intermetallic ScHfZr2(001) surface (Pnma), film thickness 19.2 Å | v2-sregTM | calculated band gap 0.00 eV
Ba2Au3Zn4Ge (P-4m2), neutral Zn vacancy (site 2 of 3), 30-atom cell | r²SCAN | density of states within about 0.4 eV of the Fermi level 0.419 states/eV per atom
YFBr2 (Immm), ultrathin sheet, 3-layer-thick film | rev-vdW-DF2 | calculated smallest direct gap 3.673 eV
cubic inverse perovskite Ca3GeO, C at the O position, substituted fraction x = 1/8 | N12 (remark: doubtful: the moment doesn't fit the electron count, so bands are partly filled on this k-mesh) | calculated gap between filled and empty levels 0.000 eV
chalcopyrite AIS (I-42d), P at the In position, substituted fraction x = 1/8 | PBEsol | lattice constant a 5.761 Å | lattice constant c 11.35 Å | mean distance from the doped site to its 4 nearest neighbours 2.376 Å | change in volume per atom -1.415 %
SrGeN2(001) surface (P2_1/c), film thickness 13.1 Å | HSE06 | ionization energy 3.81 eV
Zr2Ti3C5 (R-3m), neutral Zr vacancy, 40-atom cell | r²SCAN | density of states within about 0.4 eV of the Fermi level 0.264 states/eV per atom
Ti5Rh4Pt (P4/mmm) | r²SCAN | lattice constant a 2.927 Å | lattice constant c 17.36 Å | density 9.446 g/cm³ | mean distance to the nearest neighbour 2.678 Å | shortest distance between two atoms 2.638 Å
HfTiWGe6 (P2), neutral Ge vacancy (next to 5 Ge, 1 Hf, 1 Ti and 3 W), 36-atom cell, from the pure elements | SevenNet-l3i5 (machine-learned potential) | formation energy 0.38 eV
Ta2NbMoSe8 (tantalum niobium molybdenum selenide) (P-6m2), neutral Mo-on-Ta antisite defect, 36 atoms per supercell | rVV10 | density of states within about 0.4 eV of the Fermi level 0.559 states/eV per atom
ordered Mg0.5Zn0.5Se(010) surface (Pna2_1), film thickness 8.2 Å | HSE06 | mean distance to the nearest neighbour 2.442 Å | distance between the film's outermost nuclei 6.605 Å | shortest distance between two atoms 2.376 Å
ScAgTe2O8 (Cmmm) | r²SCAN | lattice constant a 6.768 Å | lattice constant b 7.185 Å | lattice constant c 6.216 Å | density 5.889 g/cm³ | mean distance to the nearest neighbour 1.970 Å | shortest distance between two atoms 1.868 Å
FePd2Cu (I4/mmm), (100) surface, 9.7 Å film | PBEsol | net magnetic moment 0.98 μB/atom
Pt4Se3SO16 (Imm2) | HSE06 | formation energy -0.48 eV/atom
intermetallic Ca4Au5In (P4/mmm) | PBEsol | formation energy -0.65 eV/atom
intermetallic Ir3Zn (P-6m2), neutral missing Ir atom (next to 9 Ir and 3 Zn), 36 atoms per supercell | r²SCAN | density of states within about 0.4 eV of the Fermi level 0.956 states/eV per atom
intermetallic Mo2Ru3Co2 (P3m1), Ni at the Co position (site 4 of 4), 8.33% Ni doping | r²SCAN+rVV10 | density of states within about 0.4 eV of the Fermi level 0.935 states/eV per atom | spin polarisation near the Fermi level -19.32 % | net spin moment of the cell 19.49 μB | largest spin moment on one atom 2.004 μB
orthorhombic ZnGeN2 (Pna21) | PBEsol | volume 11.3 Å³/atom; vs expt.: volume = 11.40 Å³/atom (diffraction)
indium(III) nitride, Mo at the In position, substituted fraction x = 1/18 | PBEsol | substitution energy 0.65 eV
La2Pd5Si2 (P4/mmm), neutral Pd-on-La antisite (12-fold site), 36-atom cell | r²SCAN | mean outward shift of the defect site's first shell of neighbours -0.110 Å | largest shift of a host atom 0.132 Å
dihafnium sulfide(11-20) surface (P-3m1), film thickness 10.3 Å | PBEsol | calculated band gap 0.00 eV
Rh2Sb (rhodium antimonide) (Pnma), (100)-oriented surface, film thickness 5.7 Å | rev-vdW-DF2 | density of states within about 0.4 eV of the Fermi level 1.010 states/eV per atom
Zr2TaSiC4 (P3m1) | rMS-RPBEl | density of states within about 0.4 eV of the Fermi level 0.311 states/eV per atom
lanthanum(III) bromide, slab model of the (0001) surface, ≈11 Å thick, Br → Cl substitution at the outermost Br sites | PBEsol | electron affinity 3.29 eV
AgCu2I4 (I-4), neutral Ag-on-Cu antisite (site 1 of 2), 35-atom cell, from the pure elements | LDA (remark: doubtful: it includes the strain energy of another functional's geometry) | formation energy -0.01 eV
V2ZnN (vanadium zinc nitride) (R-3m), neutral vanadium-on-Zn antisite defect, 28 atoms per supercell | HSE06 | density of states within about 0.4 eV of the Fermi level 0.397 states/eV per atom
MgLaSb2 (magnesium lanthanum antimonide) (P4/nmm), neutral Mg-on-Sb antisite defect (8-fold site), 32 atoms per supercell | PBEsol | density of states within about 0.4 eV of the Fermi level 0.505 states/eV per atom
ordered CdS0.75Se0.25(010) surface (C2/m), film thickness 5.8 Å | BEEF-vdW | work function 5.21 eV
WRuNiSi3 (tungsten ruthenium nickel silicide) (R3m), (11-20)-oriented surface, film thickness 3.9 Å | LDA (remark: doubtful: it includes the strain energy of another functional's geometry) | surface energy 2.10 J/m2
intermetallic V3Mo4(100) surface (I4/mmm), film thickness 7.6 Å | HSE06 (remark: doubtful: it includes the strain energy of another functional's geometry) | surface energy 3.45 J/m2
intermetallic MgLaCuGa2(100) surface (I-4m2), film thickness 6.4 Å | SG4 | density of states within about 0.2 eV of the Fermi level 0.722 states/eV per atom
CuSe2Cl (P2_1/c), ultrathin sheet, 3-layer-thick film | HSE06+D3(BJ) | calculated band gap 1.59 eV; vs expt.: bulk CuSe2Cl (P21/c): optical gap = 1.6 eV (single crystal, 298 K, spectral reflectance)